First-principles data

- AlAs3B5N3 (space group Cm, no. 8): GFN1-xTB (tight binding) volume 10.4 Å³ per atom
- NiAl3 (nickel trialuminide) (space group R-3m, no. 166), +1.5% strain along the [0001] axis, no transverse cell relaxation: WC electronic DOS in a window of about ±0.2 eV centered on the Fermi energy 0.339 states/eV per atom, average electron speed at the Fermi level 6.593 10⁵ m/s
- MnPtCo2 (space group P4mm): PET-OMat-S (machine-learned potential) bulk modulus B0 182 GPa
- CaO6PbSn2 (space group Amm2, no. 38): LAK (remark: doubtful) hole effective mass mh* harmonically averaged over directions 1.711 m₀
- wurtzite InSb (space group P63mc), +1.5% uniaxial strain along [1-100]: PET-OMAD-S (machine-learned potential) lowest zone-center optical phonon frequency (negative if imaginary) 31.54 1/cm
- NbS6W2, two-dimensional (2D) nanosheet, uniaxially strained by +1.2% along a shortest lattice vector: DFT (LDA) electronic DOS in a window of about ±0.2 eV centered on the Fermi energy 0.328 states/eV per atom, energy difference ΔE with respect to the unstrained lattice 1.524 meV atom⁻¹, σ2D (uniaxial, tensile positive) 1.550 N/m
- Ga6SSe3Te2 (space group Cm, no. 8): r2SCAN+rVV10 electron effective mass 0.20 m₀
- Li2O6SbTa (space group R3, no. 146): MACE-MPA-0 (machine-learned potential) shear modulus (VRH average) 92.90 GPa, Hill-averaged Young's modulus 222.7 GPa, elastic tensor component C11 227.5 GPa, elastic tensor component C12 39.40 GPa, elastic tensor component C13 83.10 GPa, elastic tensor component C33 253.6 GPa
- AlGaN4Sc2 (space group P4/mmm, no. 123): r2SCAN+SOC elastic tensor component C33 377.3 GPa, elastic tensor component C44 187.6 GPa, polycrystalline Poisson's ratio ν (Hill average) 0.201, polycrystalline P-wave velocity 9.453 km/s, shear sound speed (polycrystalline) 5.781 km/s, Debye temperature derived from elastic moduli 872.8 K
- rhombohedral LaAlO3 (space group R-3c): DFT-PBEsol volume 10.8 Å³ per atom [lab value: volume 10.85 Å³/atom (diffraction)]
- TaAs (tantalum arsenide) (space group P-62m, no. 189): DFT-PBE bulk modulus B0 137 GPa
- CN3Nb4 (space group P3m1, no. 156): DFT (LDA) calculated bandgap energy 0.00 eV
- HfO6Pb2Sn (space group P4/mmm, no. 123), at 4 gigapascals: DFT-PBEsol (V − V0)/V0 -2.176 %
- cubic perovskite cesium calcium chloride, under biaxial strain of +3% in the (110) plane: GW (G0W0 from PBE) calculated minimum direct energy gap 7.859 eV
- cubic perovskite PbSnO3 (space group Pm-3m), +1% uniaxial strain along [001]: DFT-PBEsol volume 13.6 Å³ per atom [lab value: unstrained PbSnO3 (Fd-3m): volume 15.39 Å³/atom (diffraction)]
- NbP (niobium phosphide) (space group I4_1md, no. 109): DFT (LDA) lowest zone-center optical phonon frequency (negative if imaginary) 188.3 1/cm